Calculated properties

With r2SCAN, we obtain for PtRhW<sub>6</sub> (space group P4/mmm, no. 123) (+2% strain applied along the [001] axis) a DOS near E<sub>F</sub> (about ±0.2 eV) of 0.843 states/eV per atom, an E<sub>strain</sub> of 3.145 meV atom⁻¹ and a uniaxial stress (tension positive) of 3.514 GPa.
Calculations on Ti4O5 (space group I4/m) (+1% biaxial strain in the (001) plane) with HSE06 yield a DOS near E<sub>F</sub> (about ±0.2 eV) of 0.301 states/eV per atom, an E<sub>strain</sub> of 3.042 meV atom⁻¹ and a mean in-plane stress (negative in compression) of 4.675 GPa.
Calculations on CNb<sub>2</sub>Sb MAX phase (space group P6<sub>3</sub>/mmc, no. 194) with HSE06 yield a computed E<sub>g</sub> of 0.00 eV.
Calculations on SnGe3SSe3 (space group Cm) with PBEsol yield a formation energy of -0.29 eV atom⁻¹.
With r2SCAN, we obtain for Bi<sub>2</sub>P<sub>2</sub>ScTi<sub>3</sub> (space group P-3m1, no. 164) (P3m1 chemical order, 2% hetero-pairs) (remark: doubtful: a label or description may not fit the structure that was computed) a formation energy of -0.95 eV atom⁻¹.
With vdW-DF2, we obtain for Ge<sub>2</sub>Ir (space group Fm-3m, no. 225) a DOS near E<sub>F</sub> (about ±0.2 eV) of 0.460 states/eV per atom, a Fermi velocity averaged over the Fermi surface of 6.737 10⁵ m/s, a Voigt–Reuss–Hill shear modulus of 19.49 GPa, an E<sub>Hill</sub> of 55.30 GPa, an elastic tensor component C<sub>11</sub> of 141.3 GPa and an elastic tensor component C<sub>12</sub> of 99.77 GPa.
Calculations on Al<sub>4</sub>Cu<sub>2</sub>Rh (space group Cmmm, no. 65) (-2% equibiaxial strain in (001)) with optB86b-vdW yield a DOS near E<sub>F</sub> (about ±0.2 eV) of 0.249 states/eV per atom.
With PET-OMat-S (machine-learned potential), we obtain for Lu<sub>2</sub>MgS<sub>3</sub> (space group P-3m1, no. 164) (remark: without LO-TO splitting) a highest phonon wavenumber at q = 0 (without LO–TO splitting) of 339 cm^-1.
With rev-vdW-DF2, we obtain for Hf2SnS4Se2 (space group P3m1) (+1.5% biaxial strain in the (0001) plane) a volume per atom of 23.9 Å³ per atom.
Calculations on hexagonal TeZn (space group P6<sub>3</sub>mc, no. 186) with GW (G₀W₀@PBE) yield a computed lowest direct bandgap of 2.277 eV. When TeZn (P63mc) is measured, the band gap is 2.3 eV (nanostructure, micro-photoluminescence of single nanowires at room temperature).
With r2SCAN+D3(BJ), we obtain for MgO<sub>3</sub>Sn<sub>2</sub> (space group Pmn2<sub>1</sub>, no. 31) a volume per atom of 18.5 Å³ per atom.
With HSE03+SOC, we obtain for In<sub>3</sub>PbRu<sub>2</sub> (space group Pmmm, no. 47) a computed E<sub>g</sub> of 0.00 eV.
With SevenNet-0 (machine-learned potential), we obtain for Nb6C5P (space group P-31m) an elastic tensor component C<sub>44</sub> of 68.45 GPa, a ν (Hill average) of 0.418, a longitudinal wave velocity of the polycrystalline aggregate of 6.216 km/s, a transverse wave speed c<sub>T</sub> in a polycrystalline solid of 2.335 km/s and a θ<sub>D</sub> from the mean sound velocity of 341.6 K.
Calculations on C<sub>4</sub>H<sub>12</sub>Ag<sub>2</sub>N<sub>4</sub>O<sub>8</sub>Pt (space group P2<sub>1</sub>/c, no. 14) (under an applied pressure of 0.5 GPa) with HSE06+D3 yield a unit cell dimension a of 3.601 Å, a b of 8.977 Å, a c of 20.14 Å, a density ρ of 3.405 g/cm^3, an average distance from each atom to its closest neighbor of 1.207 Å and a d<sub>min</sub>(H–first shell) of 1.011 Å.
With r2SCAN+D3(BJ), we obtain for NiS2 (space group P63mc) an elastic tensor component C<sub>33</sub> of 37.64 GPa, an elastic tensor component C<sub>44</sub> of 12.02 GPa and a ν (Hill average) of 0.278.
With PBEsol, we obtain for Ta5V4Co (space group P4/mmm) (on the lattice of Ta5Mn4Co) an average distance from each atom to its closest neighbor of 2.613 Å and a ⟨d⟩ from the V site to its 8 NNs of 2.633 Å.